At the r²SCAN+rVV10 level, NbPV (Pnma, No. 62) shows an E_form of -1.01 eV/atom. According to r²SCAN, Ba3Er2I2O5 (I4/mmm, No. 139) has a volume per atom of 23.2 Å³/atom. At the the study of adsorption in HSE06+D4 (starting from r²SCAN's structures) level, a (10-12)-oriented surface of Mg2O3Zn (P-3m1, No. 164) shows a HSE06-D4 adsorption energy of OH of 2.02 eV. At the r²SCAN level, Be3IrPd2 (P4/mmm, No. 123) shows an E_form of -0.64 eV/atom. According to r²SCAN+rVV10, Mg24Te32TiZn7 (P-43m, No. 215) (remark: the magnetic order is undecided) has a largest site-resolved magnetic moment of 1.59 μB, a μ0M of 0.01 T and a FM stabilisation energy against the most favourable competing order of 0.0 meV per magnetic atom. At the r²SCAN level, a (102)-oriented surface of CuTi3 (P4/mmm, No. 123) shows a work function φ of 4.32 eV. At the GGA-PBEsol level, Al2ErSi2 (P-3m1, No. 164) (remark: 4f moments left out) shows a magnetization M of 0.00 μ_B/atom. According to r²SCAN, ludwigite-type BCu2GaO5 has a shear modulus μ of 56.1 GPa and a tensile modulus of 150 GPa. According to r²SCAN+rVV10, a neutral Ag vacancy in AgGa2LiS4 (I-4, No. 82) has a net moment change per monovacancy (ΔM_vac) of 0.00 μB. At the r²SCAN level, the (115) surface of Pt7Ag3 (Amm2) shows a surface energy of 1.42 J/m^2. At the r²SCAN level, Mn2Ge3O8 (C2/m) shows a magnetization M of 0.00 μ_B/atom. At the r²SCAN+rVV10 level, ordered BeSn0.5Si0.5As2 (I-4, No. 82) shows a volume per atom of 20.4 Å³/atom. At the r²SCAN level, Cs2Li2P2Se6 (C2/m) shows an E_form of -0.92 eV/atom. At the an estimate of Ce³⁺'s light (PBEsol ΔSCF and a learned potential's force constants, scaled to measurement) level, double perovskite Ba2O6SbY (Fm-3m, No. 225) shows an estimated photon energy of 5d → 4f emission from trivalent cerium of 3.17 eV. According to r²SCAN, a (103)-oriented surface of Br40Hg7PbTl24 (I-4m2, No. 119) (remark: perhaps lowered by a distortion) has a surface energy of 0.12 J/m^2. At the r²SCAN+rVV10 level, a (110)-oriented surface of CaF5Sb (Cmcm, No. 63) shows a VBM depth below vacuum of 7.58 eV. At the r²SCAN level, Cd7Pb2 (R-3m, No. 166) shows a bulk modulus of 49 GPa. According to r²SCAN, AlHf3Mn8 (P3m1, No. 156) has a largest site-resolved magnetic moment of 3.08 μB, a μ0M of 0.00 T, an abs((N_↑ − N_↓)/(N_↑ + N_↓)) at EF of 0.00 % and a FM stabilisation energy against the most favourable competing order of -228 meV per magnetic atom. At the r²SCAN level, CaZn2F6 (Pnma) shows a volume per atom of 12.3 Å³/atom. At the r²SCAN+rVV10 level, a neutral Mg vacancy in ordered MgSe0.5S0.5 (P-4m2, No. 115) (at the Mg-rich extreme) shows a defect formation energy of 6.00 eV. According to OFR2, Ti2Mo (I4/mmm) has a density ρ of 6.56 g cm⁻³ and a DOS at the Fermi level of 1.65 per eV per atom. According to HSE, HoITe (Pmmn, No. 59) (remark: 4f levels left out) has a theoretical lowest direct bandgap of 2.06 eV. At the r²SCAN+rVV10 level, GaGeSe3 (P-31m, No. 162) shows a theoretical VBM–CBM gap of 0.91 eV. According to r²SCAN, tetragonal pentatungsten trisilicide has a magnetization M of 0.00 μ_B/atom. At the r²SCAN+U level, perovskite scandium chromite shows an E_form of -3.14 eV/atom. At the r²SCAN level, AuGe15Te8Se8 (P1) shows a theoretical VBM–CBM gap of 0.00 eV. According to r²SCAN, Ag2Th2Zn15 (R-3m, No. 166) has an E_form of -0.25 eV/atom. At the r²SCAN level, ZrMoGe (Pnma) shows a density ρ of 8.23 g cm⁻³, an E_hull (compound itself excluded from the hull) of -31 meV atom⁻¹, an energy of cohesion of 5.72 eV/atom and a DOS at the Fermi level of 0.40 per eV per atom. According to r²SCAN, low-temperature trilithium arsenate has an E_form of -2.08 eV/atom. In the lab, it shows a formation enthalpy of -1702.4 kJ/mol, or -2.2055 eV/atom (298 K). At the HSE level, Ag2HgO2 (P43212, No. 96) shows a theoretical lowest direct bandgap of 1.39 eV. At the r²SCAN level, BaLa2O2 (I4/mmm, No. 139) shows an E_form of -2.43 eV/atom. At the the study of a defect (r²SCAN, against HSE06's band edges) level, interstitial O in ordered In0.75Ga1.25O3 (Ia-3d, No. 230) shows a defect formation energy for a midgap Fermi level, minimized over the allowed atomic chemical potentials of 3.05 eV and an energy to form the interstitial from its elemental reservoir at a mid-gap Fermi level of 1.95 eV.